hexagonal WC (P6̄m2, #187) / DFT-PBE (remark: without LO-TO splitting) / highest phonon wavenumber at q = 0 (without LO–TO splitting) 611 cm^-1
rutile-type IrO₂ / DFT (LDA) (remark: without LO-TO splitting) / highest phonon wavenumber at q = 0 (without LO–TO splitting) 794 cm^-1; vs measured: highest zone-centre phonon 752 cm⁻¹ (rutile, A1g, highest of Raman-active modes only, Raman scattering)
rock-salt GaN (Fm3̄m, #225) / DFT-PBEsol (remark: without LO-TO splitting) / highest phonon wavenumber at q = 0 (without LO–TO splitting) 242 cm^-1; vs measured: GaN (F-43m): highest zone-centre phonon 552 cm⁻¹
O3-ScNaO₂, under uniaxial strain of -1.2% in the [0001] direction / DFT-PBE (remark: without LO-TO splitting) / highest phonon wavenumber at q = 0 (without LO–TO splitting) 520 cm^-1
PbCdSe₂ (P3m1, #156), fixed CdHgSe₂ cell / DFT-PBEsol (remark: without LO-TO splitting) / highest phonon wavenumber at q = 0 (without LO–TO splitting) 215 cm^-1
ordered Si₀.₅Ge₀.₅ (P3m1, #156), 2 GPa / GFN1-xTB (tight binding) (remark: without LO-TO splitting) / highest phonon wavenumber at q = 0 (without LO–TO splitting) 450 cm^-1; vs measured: Si0.5Ge0.5 (diamond-type random alloy, Fd-3m): highest zone-centre phonon 490 cm⁻¹ (film, 300 K, Raman scattering)
GeSi7C8 (P3m1) / PET-OMAD-S (machine-learned potential) (remark: without LO-TO splitting) / highest phonon wavenumber at q = 0 (without LO–TO splitting) 892 cm^-1
AlGa₃In₄N₈ (P3m1, #156) / GFN1-xTB (tight binding) (remark: without LO-TO splitting) / highest phonon wavenumber at q = 0 (without LO–TO splitting) 493 cm^-1
Cu₂Na₃F₅ (I4/mmm, #139) / SevenNet-l3i5 (machine-learned potential) (remark: doubtful: it relaxed to a cell whose proportions differ from the given one's by over 8%; without LO-TO splitting) / highest phonon wavenumber at q = 0 (without LO–TO splitting) 324 cm^-1
anti-NiAs-type NbN, (0001) plane strained biaxially by -0.5% / DFT-PBEsol (remark: without LO-TO splitting) / highest phonon wavenumber at q = 0 (without LO–TO splitting) 666 cm^-1
LiBi (P4/mmm), +2.4% uniaxial strain along [100], other dimensions held / MACE-MPA-0 (machine-learned potential) (remark: without LO-TO splitting) / highest phonon wavenumber at q = 0 (without LO–TO splitting) 228 cm^-1
CoRu2Ni (P-6m2) / PET-OMat-S (machine-learned potential) (remark: without LO-TO splitting) / highest phonon wavenumber at q = 0 (without LO–TO splitting) 273 cm^-1
In₃BaNaP₄ (P4̄3m, #215) / PBE+D4 (remark: doubtful; without LO-TO splitting) / highest phonon wavenumber at q = 0 (without LO–TO splitting) 373 cm^-1
NiPdCo (P3m1, #156) / EAM (force field) (remark: without LO-TO splitting) / highest phonon wavenumber at q = 0 (without LO–TO splitting) 263 cm^-1
ordered HfS₁.₇₅Se₀.₂₅ (R3m, #160) / MACE-MPA-0 (machine-learned potential) (remark: without LO-TO splitting) / highest phonon wavenumber at q = 0 (without LO–TO splitting) 324 cm^-1
ordered In₂S₂.₅Se₀.₅ (C2, #5), under uniaxial strain of -0.5% in the [100] direction / PET-OMAD-S (machine-learned potential) (remark: without LO-TO splitting) / highest phonon wavenumber at q = 0 (without LO–TO splitting) 328 cm^-1
ZrGeTe (P4/nmm, #129), under uniaxial strain of +1.2% in the [001] direction / PBE+D3(BJ) (remark: without LO-TO splitting) / highest phonon wavenumber at q = 0 (without LO–TO splitting) 241 cm^-1
Fe2CoPd3Ni2 (Amm2) / EAM (force field) (remark: without LO-TO splitting) / highest phonon wavenumber at q = 0 (without LO–TO splitting) 258 cm^-1
NbVLi₂O₆ (R3, #146) / DFT-PBE (remark: without LO-TO splitting) / highest phonon wavenumber at q = 0 (without LO–TO splitting) 866 cm^-1
Hf₂ZrBa₃O₉ (P4/mmm, #123) / SevenNet-l3i5 (machine-learned potential) (remark: without LO-TO splitting) / highest phonon wavenumber at q = 0 (without LO–TO splitting) 697 cm^-1
HfGeO₄ (Cmmm, #65) / DFT-PBEsol (remark: without LO-TO splitting) / highest phonon wavenumber at q = 0 (without LO–TO splitting) 800 cm^-1
GeSe, two-dimensional (2D) nanosheet / DFT-PBEsol (remark: without LO-TO splitting) / highest phonon wavenumber at q = 0 (without LO–TO splitting) 237 cm^-1
GaAlNP (P3m1) / PET-OMat-S (machine-learned potential) (remark: without LO-TO splitting) / highest phonon wavenumber at q = 0 (without LO–TO splitting) 521 cm^-1
RuAl₂ (Fm3̄m, #225), fixed Al₂Cu cell / PET-OMAD-S (machine-learned potential) (remark: without LO-TO splitting) / highest phonon wavenumber at q = 0 (without LO–TO splitting) 339 cm^-1
BiInPBr, two-dimensional (2D) nanosheet / DFT-PBE (remark: without LO-TO splitting) / highest phonon wavenumber at q = 0 (without LO–TO splitting) 250 cm^-1
dolomite-type SrB₂SnO₆, (0001) plane strained biaxially by +1% / DFT-PBE (remark: without LO-TO splitting) / highest phonon wavenumber at q = 0 (without LO–TO splitting) 1181 cm^-1
CoIn₂F₄ (I4/mmm, #139) / PET-OMat-S (machine-learned potential) (remark: without LO-TO splitting) / highest phonon wavenumber at q = 0 (without LO–TO splitting) 381 cm^-1
ordered AlAs₀.₅Sb₀.₅ (P3m1, #156) / r2SCAN+D3(BJ)-ATM (remark: without LO-TO splitting) / highest phonon wavenumber at q = 0 (without LO–TO splitting) 380 cm^-1
NbS2, sheet / DFT (LDA) (remark: without LO-TO splitting) / highest phonon wavenumber at q = 0 (without LO–TO splitting) 407 cm^-1
ordered SnS₀.₅Se₀.₅ (Pmn2₁, #31), 6 GPa / r2SCAN+rVV10 (remark: without LO-TO splitting) / highest phonon wavenumber at q = 0 (without LO–TO splitting) 271 cm^-1
Pb₂HgTeO₆ (Fm3̄m, #225) / DFT-PBEsol (remark: without LO-TO splitting) / highest phonon wavenumber at q = 0 (without LO–TO splitting) 722 cm^-1
Cd4SnSe5 (I4/mmm) / PET-OMat-S (machine-learned potential) (remark: without LO-TO splitting) / highest phonon wavenumber at q = 0 (without LO–TO splitting) 147 cm^-1